Simulation summary

According to DFT (PBE), Ba3SrSn4O12 (P-42m) has a highest zone-centre vibration of the computed cell of 695.0 cm⁻¹. At the DFT (PBEsol) level, a (110) film of PdAu (about 10 Å thick ({100} on the underlying cubic axes), with Pt for the outermost Au) shows a calculated band gap of 0.0 eV. According to hybrid DFT (HSE06), YSc₂AlN₄ (Cm) has a calculated smallest direct gap of 2.392 eV. According to DFT (PBE), a zinc atom occupying a titanium lattice site (Zn_Ti) (site 2 of 2) in Ti₄C₃ (R-3m) (1-in-16 replacement) has a density of states within about 0.4 eV of the Fermi level of 0.541 states/eV per atom. According to PBE0@PBE, a (100) slab of Li₃GaAl₂O₆ (C2/m) (13.0 Å slab) has an electron affinity of 1.8 eV. According to DFT-LDA, a (111)-oriented film of Cr (approximately 11 Å thick) has a density of states within about 0.2 eV of the Fermi level of 1.012 states/eV per atom. According to HSE06@PBE, a (110) slab of AlSb (11.0 Å slab) has an ionization energy of 5.1 eV. Measurements on it find an ionisation energy of 5.22 eV (single crystal, (110) face, 2e+17 carriers per cm³, 300 K, p-type, photoemission threshold). According to DFT-LDA, an isolated sheet of 3R-NbSe₂ (R3m) (4L) has a work function of 5.8 eV. Experiment gives NbSe2 (P63/mmc) a work function of 5.9 eV. At the DFT-LDA level, a neutral molybdenum vacancy (V_Mo) in TaMoSe₄ (P-6m2) (24-atom supercell, elemental reference states) (remark: doubtful: it includes the strain energy of another functional's geometry) shows a formation energy of 5.4 eV. At the WC level, beta-Co shows a net magnetic moment of 1.6 μB/atom. Experimentally, Co (Fm-3m) has a saturation moment per atom of 1.7 μB (fcc, bulk phase value). According to MACE-MPA-0+D3(BJ) (machine-learned potential), full-Heusler NbFe₂Al has a volume of 13 Å³/atom. At the r²SCAN+rVV10 level, the (110) surface of zinc-blende SiGe (F-43m) (9.8 Å film, hydrogen-capped) shows an ionization energy of 4.7 eV. According to DFT (PBEsol), a gallium atom occupying a zinc lattice site (Ga_Zn) in half-Heusler LiZnP (6.25% Ga substitution) (remark: doubtful: the moment doesn't fit the electron count, so bands are partly filled on this k-mesh) has a net spin moment of the cell of 0.704 μB and a largest spin moment on one atom of 0.097 μB. At the DFT-LDA level, Be₃Cu (C2/m) shows a shortest distance between two atoms of 2.164 Å. According to DFT (PBEsol), the (11-20) surface of Ga5PAs2Sb2 (R3m) (8.2 Å film) has a calculated smallest direct gap of 1.173 eV. At the LDA (VWN) level, MoAs (P63/mmc) shows a density of states within about 0.4 eV of the Fermi level of 0.488 states/eV per atom. According to MACE-MPA-0 (machine-learned potential), a chromium atom occupying a molybdenum lattice site (Cr_Mo) (site 3 of 3) in Mo₃ReS₈ (Pmm2) (1-in-6 replacement) (remark: doubtful: it includes the strain energy of another functional's geometry) has a substitution energy of 1.5 eV. According to DFT (r2SCAN), a neutral titanium vacancy (V_Ti) in ordered Zr₀.₅Ti₀.₅H₂ (C2/m) (supercell size: 24 atoms) has a mean outward shift of the defect site's first shell of neighbours of 0.088 Å and a largest shift of a host atom of 0.116 Å. According to DFT (PBEsol), a (11-20) slab of Si₂CGe (R3m) (10.0 Å slab) has a surface energy of 0.5 J/m2. At the DFT (PBE) level, the (10-10) surface of Pb2SnSeTe2 (P-3m1) (15.7 Å film) shows an electron affinity of 3.9 eV. According to PBE+D3(BJ), the (10-10) surface of Al2InN3 (P-3m1) (7.9 Å film) (remark: doubtful: it includes the strain energy of another functional's geometry) has a surface energy of 3.3 J/m2. At the DFT (PBE) level, TiNiCd (P-62m) shows a density of states within about 0.4 eV of the Fermi level of 0.951 states/eV per atom. At the DFT (PBEsol) level, a (010) slab of monoclinic NaOH (6.7 Å slab) shows an ionization energy of 4.1 eV. According to MACE-MPA-0 (machine-learned potential), K₄BiSbO₅ (Amm2) has a volume of 23 Å³/atom.